MgZnGe2O6 in C2/c
functional: PBE
theoretical direct gap E_g,dir: 2.662 eV

GaInSc4N6 in No. 12
functional: PBE
effective mass of electrons: 0.50 m0

ordered GaTe0.5Se0.5 in No. 164, -0.75% [1-100] uniaxial strain
functional: LDA
theoretical direct gap E_g,dir: 0.257 eV
observed: GaTe0.5Se0.5 (alloy, monoclinic, C2/m): band gap 1.8 eV (nanostructure, photoluminescence)

NiReP in No. 216
functional: MACE-MPA-0 (machine-learned potential)
atomic volume: 13.6 A^3/atom